rhombohedral Mo1 Se1 Te1 (R3m), -3% biaxial strain in the (0001) plane by rev-vdW-DF2 -> volume per atom 21.9 Å³/atom
hexagonal Ba2 Ge1 Sn1 Zn2 (P-6m2) by DFT-r2SCAN -> volume per atom 29.7 Å³/atom
rhombohedral Cd2 Mg2 Se1 Te3 (R3m) by PET-OMAD-S (machine-learned potential) -> volume per atom 32.2 Å³/atom
Cd2Hg2SeTe3 (Pmm2) by rev-vdW-DF2 -> volume per atom 35.0 Å³/atom
tetragonal Pt1 V1 (P4/mmm), -1% biaxial strain in the (001) plane by DFT-r2SCAN -> volume per atom 13.8 Å³/atom [measured: unstrained Pt1 V1 (P4/mmm): volume 14.08 Å³/atom (diffraction)]
SnGeSi (C2/m), -0.8% biaxial strain in the (100) plane by BEEF-vdW -> volume per atom 26.3 Å³/atom
rhombohedral Bi2Te3 by GFN1-xTB (tight binding) -> volume per atom 30.2 Å³/atom [measured: volume 33.95 Å³/atom (diffraction)]
rhombohedral Hg3 Se2 Te2 Zn1 (R3m) by DFT-r2SCAN -> volume per atom 30.7 Å³/atom
ZnCdSSe (Cm), at 1 GPa by DFT-r2SCAN -> volume per atom 23.6 Å³/atom
tetragonal V3 Zn1 (P4/mmm) by DFT-PBEsol -> volume per atom 13.1 Å³/atom
tetragonal Ca2 La1 Nb1 O6 (I4/m) by BEEF-vdW -> volume per atom 14.9 Å³/atom
cubic Co1 Ru1 W6 (Pm-3) by DFT-r2SCAN -> volume per atom 15.0 Å³/atom